Calculated properties

Within LDA, BaMgAg₂In (space group I4̄m2) is found to have an average DOS within approximately ±0.4 eV of the Fermi level of 0.577 states/eV per atom.

Within r²SCAN, the (001) surface of FrVTe2 (space group C2/c) (5.6 Å film) is found to have a maximum local spin moment of 2.190 μB.

A selenium substitutional on fluorine (SeF) (site 5 of 6) in AuAs₂F₁₂ (space group P1̄) (1 in every 24 substituted) was studied in SevenNet-0 (machine-learned potential) (remark: doubtful: it includes the strain energy of another functional's geometry), where its substitutional energy equals 2.0 eV.

Within LDA, a slab model of the (001) surface of Au₃Cu₂ (film thickness ca. 13 Å, Miller indices {111} referred to the underlying tetragonal lattice) is found to have a computed band gap Eg of 0.0 eV.

P substituting for Se in zinc-blende HgSe (space group F-43m) (1 in 27) was studied in PBEsol, where its substitutional energy equals 1.1 eV.

Within LDA, a slab model of the (001) surface of ZrS₂ (zirconium disulfide) (around 13 Å in thickness) is found to have a computed lowest direct band-gap energy E_dir of 0.268 eV.

Within revTPSS, K₂TlVSe₄ (100) (space group I4̄2m) (7.8 Å thick film) (remark: doubtful: it includes the strain energy of another functional's geometry) is found to have a surface formation energy of 0.2 J m⁻².

Within r²SCAN, CrMnSb₂O₈ (100) (space group Cmmm) (9.6 Å thick film) (remark: not the ground state) is found to have a vacuum work function of 5.8 eV.

Pb substituting for Al (site 4 of 5) in In3Al5N8 (space group Cm) (1 in 10) was studied in LDA, where its computed largest spacing between adjacent energy levels near the Fermi level equals 0.828 eV and its computed energy gap between occupied and unoccupied states equals 0.000 eV.

HfIr₃B₄ (space group P3̄) was studied in HISS, where its average DOS within approximately ±0.4 eV of the Fermi level equals 0.191 states/eV per atom.

Within r²SCAN, a copper substitutional on zinc (CuZn) (site 4 of 5) in MgZn₅S₄Se₂ (space group Cm) (1 in every 10 substituted) is found to have an a-axis length of 20.36 angstrom, a b-axis length of 3.854 angstrom, a cell parameter along the c axis of 6.404 angstrom, a doped-site bond distance d_avg, averaged over the 4 nearest neighbours of 2.355 angstrom and a relative change in volume per atom of -0.911 %.

Within r²SCAN, Y₂Ni₂Ga (100) (space group Immm) (4.1 Å thick film) is found to have a vacuum work function of 3.3 eV.

MgSc₂Hf (101̄0) (space group R3̄m) (3.7 Å thick film) was studied in r²SCAN+SOC (remark: doubtful: a label or description may not fit the structure that was computed), where its vacuum work function equals 3.5 eV.

Within MACE-MPA-0 (machine-learned potential), a tin substitutional on indium (SnIn) (site 1 of 4) in RhIn₅ (space group Pmma) (1 in every 20 substituted) is found to have a substitutional energy of 0.1 eV.

Within r²SCAN, LaPdPb (space group P6̄2m) is found to have an average DOS within approximately ±0.2 eV of the Fermi level of 0.330 states/eV per atom.

YPdCd (space group P6̄2m) was studied in r²SCAN, where its mass per unit volume equals 7.870 g/cm3, its mean NN distance equals 2.871 angstrom, its a-axis length equals 7.559 angstrom, its cell parameter along the c axis equals 3.937 angstrom and its mean Cd–neighbor distance (4 nearest neighbors) equals 2.809 angstrom. Experiment gives it a = 7.56 Å (Guinier powder X-ray diffraction).

An arsenic substitutional on nitrogen (AsN) in Mg₂NF (space group I4₁/amd) (1 in every 10 substituted) was studied in r²SCAN (remark: doubtful: two programs disagree under PBEsol), where its substitutional energy equals 3.2 eV.

Within r²SCAN-L, a neutral Ta vacancy (next to 12 Cr, 3 Ga and 1 Ta) in Ta3Cr8Ga (space group P3m1) (36-atom cell) is found to have an average DOS within approximately ±0.4 eV of the Fermi level of 0.952 states/eV per atom.

GaB₃N₃P (112̄0) (space group P3m1) (5.8 Å thick film) was studied in rev-vdW-DF2, where its ionisation energy equals 5.1 eV.

A neutral vacant boron site (VB) in GaBP₂ (space group Pmc2₁) (pure-element reservoirs, 32-atom supercell) was studied in r²SCAN+D3(BJ)-ATM, where its defect formation enthalpy ΔHf equals 3.1 eV.

Fe₃Co₂ (101) (space group P4/mmm) (11.0 Å thick film) was studied in PBEsol, where its magnetic moment equals 2.3 μB per atom.

Within MGGAC, a neutral H interstitial in LaPdAgSn2 (space group P4/nmm) (30-atom cell) is found to have an average DOS within approximately ±0.4 eV of the Fermi level of 0.382 states/eV per atom.

Within PBEsol, a neutral vacant gold site (VAu) (site 3 of 3) in Au₈Al (space group C2/m) (27-atom cell, Au-rich growth conditions) is found to have a defect formation enthalpy ΔHf of 0.4 eV.

The (110) surface of ScZrRuAg (space group P4mm) (9.0 Å film) was studied in r²SCAN, where its vacuum work function equals 3.9 eV.

Within r²SCAN, P substituting for As in Y2ScAs2 (space group P4/mbm) (1 in 12) is found to have an average DOS within approximately ±0.4 eV of the Fermi level of 0.680 states/eV per atom.

Cu₂GaAsSe₄ (100) (space group I4̄2m) (11.4 Å thick film) was studied in BEEF-vdW (remark: doubtful: it includes the strain energy of another functional's geometry), where its surface formation energy equals 0.5 J m⁻².

Within WC, In substituting for Si in akimotoite (MgSiO3) (space group R-3) (1 in 8) (remark: doubtful: it includes the strain energy of another functional's geometry) is found to have a substitutional energy of 6.7 eV.

Within vdW-DF-C09, a zinc substitutional on aluminum (ZnAl) in Ti₄Al₃ (space group Cmmm) (1 in every 12 substituted) (remark: doubtful: it includes the strain energy of another functional's geometry) is found to have a substitutional energy of 0.1 eV.

Within r²SCAN, TiHf₂NbC₄ (112̄0) (space group R3m) (6.4 Å thick film) is found to have a mean NN distance of 2.084 angstrom, an extent of the slab's atomic coordinates along the surface normal of 4.735 angstrom and a shortest nearest-neighbor distance of 2.016 angstrom.

Within r²SCAN-L, a scandium substitutional on hafnium (ScHf) (15-fold site) in Hf₅Si₃ (space group P6₃/mcm) (3.33% Sc-doped) is found to have an average DOS within approximately ±0.4 eV of the Fermi level of 0.486 states/eV per atom.

A slab model of the (100) surface of CaIrP (≈8-Å-thick layer with the outermost Ca substituted by La, indices in the ordered crystal's lattice basis) was studied in r²SCAN, where its average DOS within approximately ±0.2 eV of the Fermi level equals 0.564 states/eV per atom.

CaNiAl (space group Pbcm) was studied in SevenNet-l3i5 (machine-learned potential), where its softest optical mode frequency at q = 0 (negative if unstable) equals 48.76 cm⁻¹.